Computed values

Q: What does SevenNet-l3i5+D3(BJ) (machine-learned potential) give for HfSiC₂ (P3m1, No. 156) (+1.6% biaxial strain in the (0001) plane)?
A: The E_strained − E_unstrained is 2.682 meV per atom and the mean biaxial stress (tension positive) is 1.802 GPa.

Q: What does LDA give for ε-TiH2 (I4/mmm)?
A: The bulk modulus B0 is 160 GPa.
In experiments on TiH2 (I4/mmm), the bulk modulus is 142 GPa (powder, synchrotron X-ray diffraction to 90 GPa).

Task: estimate the GGA-PBEsol result for CaF2-type CoSi₂ (-3% uniaxial strain along [001]).
Answer: average DOS within approximately ±0.2 eV of the Fermi level 0.339 states/eV per atom, Fermi velocity averaged over the Fermi surface 7.442 10⁵ m/s, free-carrier plasma energy averaged over all directions 6.491 eV, ħω_p,ab 6.594 eV, ωp ∥ c 6.280 eV and bulk resistivity × MFP, directional mean 9.136 10⁻¹⁶ Ω m²
In experiments on unstrained CoSi2 (Fm-3m), the plasma energy is 5.8 eV (optical).

Q: What does PBE0@PBE give for ZnO (F4̄3m, No. 216) (-1% uniaxial strain along [001])?
A: The calculated electronic band gap is 3.2 eV.
As measured, unstrained ZnO (zinc blende, F-43m) has a band gap of 3.27 eV.